{"formula": "monoclinic Cr₃NiP₄O₁₆", "sg": "Pm", "xc": "DFT (r2SCAN)", "maximum atom-resolved spin moment [Bohr magnetons]": 2.840}
{"formula": "orthorhombic VOCl", "sg": "Pmmn", "case": "+1.5% biaxial strain in the (001) plane", "xc": "r²SCAN+rVV10", "maximum atom-resolved spin moment [Bohr magnetons]": 1.535, "energy relative to the unstrained structure [meV/atom]": 4.451, "⟨σ∥⟩ (tension positive) [GPa]": 2.891, "lab value": "unstrained VOCl (orthorhombic, Pmmn): ordered moment = 1.48 μB (for V, 4 K)"}
{"formula": "orthorhombic MnNiSiO₄", "sg": "Pnma", "xc": "PBE+U", "maximum atom-resolved spin moment [Bohr magnetons]": 4.620}
{"formula": "orthorhombic KPdFeF₅ (potassium palladium iron fluoride)", "sg": "Imma", "xc": "DFT (r2SCAN)", "maximum atom-resolved spin moment [Bohr magnetons]": 3.800}
{"formula": "cubic intermetallic ScNiBi", "sg": "F4̄3m", "case": "on the lattice of ScNiSb", "xc": "DFT-PBEsol", "maximum atom-resolved spin moment [Bohr magnetons]": 0.000}
{"formula": "tetragonal intermetallic MnFe₂Al", "sg": "I4/mmm", "case": "at 12 GPa", "xc": "DFT (r2SCAN)", "maximum atom-resolved spin moment [Bohr magnetons]": 2.449}
{"formula": "tetragonal Sr₂TiMnO₆ (strontium titanium manganese oxide)", "sg": "P4/mmm", "case": "+1.5% shear strain between [110] and [001]", "xc": "DFT-PBE", "remark": "not the ground state", "maximum atom-resolved spin moment [Bohr magnetons]": 2.588}
{"formula": "Li3Co3MnO8", "sg": "R-3m", "xc": "DFT (r2SCAN)", "maximum atom-resolved spin moment [Bohr magnetons]": 2.880}
{"formula": "rhombohedral InCrO₃ (indium chromium oxide)", "sg": "R3c", "case": "+2% biaxial strain in the (10-10) plane, other dimensions held", "xc": "vdW-DF2", "maximum atom-resolved spin moment [Bohr magnetons]": 2.840, "lab value": "unstrained InCrO3 (Pnma): ordered moment = 2.5 μB (for Cr, 1.5 K, neutron powder diffraction)"}
{"formula": "trigonal Ag₂CrF₆ (silver chromium fluoride)", "sg": "P3̄m1", "xc": "DFT (r2SCAN)", "maximum atom-resolved spin moment [Bohr magnetons]": 2.710}
{"formula": "orthorhombic YMnGe₃ (yttrium manganese germanide)", "sg": "Cmmm", "xc": "DFT-PBE", "maximum atom-resolved spin moment [Bohr magnetons]": 2.160}
{"formula": "orthorhombic La₃SnVO₈ (lanthanum tin vanadium oxide)", "sg": "Cmcm", "xc": "DFT (r2SCAN)", "maximum atom-resolved spin moment [Bohr magnetons]": 0.000}
{"formula": "orthorhombic Ba₃Ni₄P₄ (barium nickel phosphide)", "sg": "Immm", "xc": "DFT-PBE", "maximum atom-resolved spin moment [Bohr magnetons]": 0.000}
{"formula": "tetragonal Co₄SO₇", "sg": "I4̄m2", "xc": "DFT (r2SCAN)", "maximum atom-resolved spin moment [Bohr magnetons]": 2.390}
{"formula": "orthorhombic Sr₂MnVO₆ (strontium manganese vanadium oxide)", "sg": "Pmm2", "case": "on the lattice of Ba2MnVO6", "xc": "hybrid DFT (HSE06)", "maximum atom-resolved spin moment [Bohr magnetons]": 3.264}
{"formula": "monoclinic RbKMnF₅ (rubidium potassium manganese fluoride)", "sg": "C2/m", "xc": "PBE+U", "maximum atom-resolved spin moment [Bohr magnetons]": 3.840}